* Mn2Pt3Zn (P-3m1): BEEF-vdW (remark: not the ground state) calculated bandgap energy 0.0 eV
* Sn5STe4 (Imm2), -1.5% biaxial strain in the (100) plane: DFT (PBEsol) calculated bandgap energy 0.0 eV
* IrNi6Au (P4/mmm): HSE06 hybrid DFT calculated bandgap energy 0.0 eV
* Mn2GeIn (P4/mmm): DFT (PBEsol) calculated bandgap energy 0.0 eV
* Ag2CdSiSe2Te2 (Cm): vdW-DF-cx calculated bandgap energy 0.3 eV
* Zr8Co3Cu (C222), +1% biaxial strain in the (010) plane, other dimensions held: r2SCAN meta-GGA calculated bandgap energy 0.0 eV
* SnW3Se5Te3 (P3m1): HSE06 hybrid DFT calculated bandgap energy 0.0 eV
* CrPSiO (Pmc2_1), spins parallel: r2SCAN meta-GGA calculated bandgap energy 0.0 eV
* chalcopyrite CuAlSe2, +3% biaxial strain in the (100) plane, other dimensions held: DFT-LDA calculated bandgap energy 0.9 eV [expt.: unstrained CuAlSe2 (chalcopyrite, I-42d): band gap = 2.71 eV]
* Zn2GaSn (Pmma): DFT (PBEsol) calculated bandgap energy 0.0 eV
* 1T-NbS2: HSE06 hybrid DFT calculated bandgap energy 0.0 eV [expt.: NbS2 (2H, P63/mmc): band gap = 0 eV (a metal, no gap)]
* ordered Hf0.25Zr0.75Se3 (Cm): vdW-DF-cx calculated bandgap energy 0.4 eV
* HfTa2S2Se4 (P3m1), +4.5% biaxial strain in the (0001) plane: DFT-LDA calculated bandgap energy 0.0 eV
* LaPd4Zn (Cmmm): GAM calculated bandgap energy 0.0 eV
* ordered Hf0.75Ti0.25O2 (R-3m), at 4 GPa: DFT (PBEsol) calculated bandgap energy 2.0 eV
* Al5AsSe4 (Immm): DFT (PBEsol) calculated bandgap energy 0.0 eV
* CsRhSe2 (R-3m): rSCAN calculated bandgap energy 1.0 eV
* InGa3AsP3 (Amm2): MN15 calculated bandgap energy 3.0 eV
* Cr2Pd3Pt3 (Fmmm): DFT (PBEsol) (remark: not the ground state) calculated bandgap energy 0.0 eV
* Pb2SnHf3O9 (Cmmm): mTASK calculated bandgap energy 3.5 eV
* C26H16S2 (P2_1/c): HSE06+D3 calculated bandgap energy 3.1 eV
* Li2Au2SeS (C2/m), +1% biaxial strain in the (010) plane, other dimensions held: PBEsol+D3(BJ) calculated bandgap energy 1.1 eV
* rocksaline MgWN2: HSE06 hybrid DFT calculated bandgap energy 1.6 eV
* Ca3PClBr2 (P4/mmm), on the lattice of Ca3AsClBr2: DD-r²SCANH calculated bandgap energy 3.3 eV
* Ca2TiO4 (I4/mmm): HSE06 hybrid DFT calculated bandgap energy 3.5 eV
* As3N5 (C2/c): vdW-DF-C09 calculated bandgap energy 1.8 eV
* GeSb3 (R-3m): r2SCAN meta-GGA calculated bandgap energy 0.0 eV
* Ba2OTe (P4/nmm), -3% biaxial strain in the (001) plane, other dimensions held: r2SCAN meta-GGA calculated bandgap energy 2.1 eV [expt.: unstrained Ba2OTe (P4/nmm): band gap = 2.93 eV (single crystal, optical absorption edge)]
* N (P-1), +1.5% uniaxial strain along [010]: HSE06+D3(BJ) calculated bandgap energy 8.9 eV [expt.: N2 (Pa-3): optical gap = 8.5 eV (film, 6 K, VUV absorption)]
* CdCN2 (R-3m), -1.6% biaxial strain in the (0001) plane: GLLB-SC calculated bandgap energy 4.0 eV
* Hf2Pt2GaBi (P-4m2): QSGW calculated bandgap energy 0.8 eV
* Zn3Se2Te (I-4m2), +1% uniaxial strain along [100]: DFT (PBEsol) calculated bandgap energy 1.0 eV